First-principles data

When Mg3ZnS4 in Cmmm is calculated with HSE06@PBE, the calculated Eg is 2.28 eV. We ran DFT-PBEsol on AlCu(11-20) in P-6m2 (5.5 Å slab) and found that its calculated Eg is 0.00 eV. Measurements on bulk AlCu (C2/m) find a band gap of 0 eV (metallic, no gap). When the (101) surface of SrFe2As2 in I4/mmm (3.8 Å film) is calculated with DFT (LDA) (remark: doubtful: the gap is so narrow that the bands may be crossed or inverted), the calculated Eg is 0.04 eV. When an atomically thin sheet of B2CSe in R3m (3 layers thick) is calculated with HSE06@PBE, the calculated Eg is 1.08 eV. We ran SCAN on HfZrS4(100) in I-4m2 (7.6 Å slab) and found that its calculated Eg is 1.07 eV. When the (010) surface of alpha-HGaO2 in Pnma (4.5 Å film) is calculated with HSE06@PBE, the calculated Eg is 4.57 eV. As measured, HGaO2 (Pnma) has a band gap of 4.9 eV (nanostructure, UV-vis absorption). When yttrium niobate in Imm2 is calculated with HSE06@PBE, the calculated Eg is 5.83 eV. In experiments on YNbO4 (monoclinic fergusonite, C2/c), the band gap is 4.55 eV (powder, UV-vis diffuse reflectance). We ran PBE+SOC on fcc rhodium metal(111) (4.4 Å slab) and found that its calculated Eg is 0.00 eV. Measurements on bulk Rh (Fm-3m) find a band gap of 0 eV (a metal, no gap). When Cu2NiSn in Cmcm is calculated with AM05, the calculated Eg is 0.00 eV. We ran DFT-HSE06 on Al2InB3SbAs5 in Cm and found that its calculated Eg is 1.01 eV. When the (110) surface of HfZrO4 in I41/a (7.1 Å film) is calculated with PBE0@PBE, the calculated Eg is 6.31 eV. We ran DFT-PBE on tungsten mononitride(10-10) in P6_3mc (9.9 Å slab) and found that its calculated Eg is 0.00 eV. When a sheet of Sb6SSe4Te4 in Cm (1 layer) is calculated with r2SCAN+D3(BJ), the calculated Eg is 0.89 eV. We ran DFT-PBE on Ga3Al2AsSb4(100) in Imm2 (6.4 Å slab) (remark: doubtful: the cell's symmetry or starting geometry may have kept it from a lower structure) and found that its calculated Eg is 0.00 eV. When ScAlB2N4 in Pm is calculated with B3LYP, the calculated Eg is 3.77 eV. We ran DFT-PBE on FeNiSi2(100) in P2_1 (8.9 Å slab) and found that its calculated Eg is 0.00 eV. We ran DFT-r2SCAN on the (11-20) surface of InAu2Bi in P-6m2 (4.4 Å film) and found that its calculated Eg is 0.00 eV. When stannic oxide(0001) in P3_221 (10.6 Å slab) is calculated with HSE06@PBE, the calculated Eg is 3.34 eV. When bulk SnO2 (tetragonal) is measured, the band gap is 3.6 eV (bulk value). When a (11-20) film of CsKBr2 (about 7 Å thick, with Tl for the outermost Cs) is calculated with DFT-r2SCAN, the calculated Eg is 3.83 eV. When TiMoSi2(100) in Pmn2_1 (5.9 Å slab) is calculated with DFT-PBE, the calculated Eg is 0.00 eV. We ran PBE0@PBE on the (101) surface of Bi2O2Se in I4/mmm (11.2 Å film) and found that its calculated Eg is 2.75 eV. When Cs2AgBiBr6 in P4/mmm is calculated with DFT-r2SCAN, the calculated Eg is 0.00 eV. As measured, Cs2AgBiBr6 (double perovskite, Fm-3m) has a band gap of 1.95 eV. We ran RPBE on the (110) surface of diamond (carbon) (3.8 Å thick hydrogen-passivated film) (remark: doubtful) and found that its calculated Eg is 3.93 eV. In the lab, bulk C (diamond, Fd-3m) shows a band gap of 5.45 eV (298 K). We ran PW91 on the (110) surface of Ti2AuCu in P4mm (9.0 Å film) and found that its calculated Eg is 0.00 eV. When Ti2AlGaO6 in R3 is calculated with LAK, the calculated Eg is 0.00 eV. We ran DFT-PBE on HfZrVN3(11-20) in P3m1 (4.7 Å slab) (remark: doubtful) and found that its calculated Eg is 0.00 eV. We ran HSE06@PBE on CdHgBr4 in C2/m and found that its calculated Eg is 2.85 eV. When MgZn2O3(11-20) in P3m1 (4.9 Å slab) is calculated with HSEsol, the calculated Eg is 3.44 eV. Experiment gives MgZn2O3 (alloy, P63mc) a band gap of 3.99 eV (film, optical transmission). When K2NaCl3 in I4/mmm is calculated with HSE06@PBE, the calculated Eg is 6.11 eV. We ran BLYP on CSi2 in Imm2 and found that its calculated Eg is 0.00 eV. When Ga6Te4SeS in Cm is calculated with HSE06@PBE, the calculated Eg is 1.53 eV. We ran SCAN on CsHF2 in I4/mcm and found that its calculated Eg is 7.39 eV.